Calculated properties

Experimentally, Ca2Ta2O7 (Fd-3m) has a volume of 12.67 Å³/atom (diffraction). At the SevenNet-l3i5 (machine-learned potential) level, Ca2Ta2O7 [Fd-3m] shows a volume of 13 Å³ per atom.
According to MS1, LaGeN2F [Cmcm] (-0.8% uniaxial strain along [100]) has a theoretical smallest direct gap of 1.847 eV.
According to DFT (LDA), Rh$_{5}$W$_{3}$ [Amm2] (remark: doubtful: it includes the strain energy of another functional's geometry) has a formation energy of -0.2 eV per atom.
At the BEEF-vdW level, BiCl$_{6}$In [P312] shows a volume of 32 Å³ per atom.
At the DFT-r2SCAN level, AgCuRb$_{2}$Se$_{4}$Zn$_{2}$ [C2/m] (uniaxial strain ∥ [100]: -1.6%) shows a lattice constant a of 13.73 Å, a lattice constant b of 6.077 Å, a lattice constant c of 6.406 Å, a density of 4.903 g/cm³, a mean distance to the nearest neighbour of 2.630 Å and a shortest distance from Rb to its first shell of neighbours of 3.537 Å.
According to r2SCAN+D3(BJ), PoSe2 [C2/m] has a theoretical smallest direct gap of 0.879 eV.
At the DD-RSH-CAM level, K2NiF4-type Ba$_{2}$O$_{4}$Sn (under uniaxial strain of +1% in the [001] direction, other dimensions fixed) shows a theoretical smallest direct gap of 5.842 eV.
According to DFT-r2SCAN, Rb2HfCl4Br2 [I4/mmm] (remark: doubtful) has a hole mass (harmonic mean over directions) of 1.425 m_e.
At the DFT-PBEsol level, NbW$_{3}$ [P4/mmm] shows an elastic constant C13 of 185.6 GPa, an elastic constant C33 of 487.2 GPa, an elastic constant C44 of 115.6 GPa, a Poisson's ratio (Hill average) of 0.304, a longitudinal speed of sound in a polycrystal of 5.248 km/s and a transverse speed of sound in a polycrystal of 2.783 km/s.
According to DFT-PBEsol, Ge$_{2}$O$_{6}$Zr [Cm] has a bulk modulus of 189 GPa.
At the DFT-PBEsol level, CdS$_{2}$Zn [R3m] shows a lowest optical phonon at the zone centre (negative if imaginary) of 35.02 cm⁻¹ and a lattice thermal conductivity across the c axis at 300 K of 8.318 W/(m K).
Experiment gives SrZrO3 (Pnma) a volume of 13.79 Å³/atom (diffraction). According to DFT-PBEsol, SrZrO3 [R3c] has a volume of 14 Å³ per atom.